Simulation summary

Within LDA, HgCdSBr in Cmmm is found to have a unit-cell edge length a of 9.440 Å, a unit-cell parameter b of 16.043 Å and a unit-cell parameter c of 5.326 Å.

Within optB86b-vdW, alpha-InCl in P213 is found to have a unit-cell edge length a of 12.241 Å. As measured, InCl (P213) has a = 12.373 Å (β (yellow, cubic)).

Within PBE, Tl2O3 in Ia-3 is found to have a unit-cell edge length a of 10.762 Å. In the lab, it shows a = 10.59 Å (D5_3 (bixbyite type), diffraction).

TlAsSe₂ in P2₁/c was studied in rev-vdW-DF2, where its unit-cell edge length a equals 6.277 Å, its unit-cell parameter b equals 23.803 Å, its unit-cell parameter c equals 12.487 Å and its beta equals 108.31 °.

galena (lead sulfide) in Fm-3m was studied in OFR2, where its unit-cell edge length a equals 5.912 Å. In the lab, it shows a = 5.936 Å (halite, 298 K).

orthorhombic iodine was studied in PBEsol, where its unit-cell edge length a equals 7.512 Å, its unit-cell parameter b equals 4.396 Å and its unit-cell parameter c equals 9.626 Å. When it is measured, a = 4.79 Å (oC8, on the paper's own axes).

HgIn₂Te₄ in I-42m was studied in r2SCAN, where its unit-cell edge length a equals 6.264 Å and its unit-cell parameter c equals 12.846 Å. As measured, it has a = 6.186, c = 12.37 Å (defect stannite).

Cr₅B₃ in I4/mcm was studied in r²SCAN+D3, where its unit-cell edge length a equals 5.390 Å and its unit-cell parameter c equals 9.823 Å. When it is measured, a = 5.46 Å (Cr5B3 type).

Within r²SCANh, alpha-iron tetraphosphide in P2₁/c is found to have a unit-cell edge length a of 4.611 Å, a unit-cell parameter b of 13.602 Å, a unit-cell parameter c of 6.983 Å and a beta of 101.56 °.

Within vdW-DF3-opt2, vanadium(III) chloride in R-3 is found to have a unit-cell edge length a of 5.920 Å and a unit-cell parameter c of 17.114 Å. In the lab, it shows a = 6.045 Å (FeCl3 type, X-ray powder diffraction).

Within r2SCAN, Sr2Bi2O5 in Pnma is found to have a unit-cell edge length a of 14.402 Å, a unit-cell parameter b of 6.183 Å and a unit-cell parameter c of 7.670 Å. Experimentally, it has a = 14.307 Å (powder XRD, on the paper's own axes).

pyrite-type rhodium diselenide in Pa-3 was studied in PBE+D3, where its unit-cell edge length a equals 6.013 Å. Experimentally, RhSe2 (Pa-3) has a = 6.002 Å (pyrite).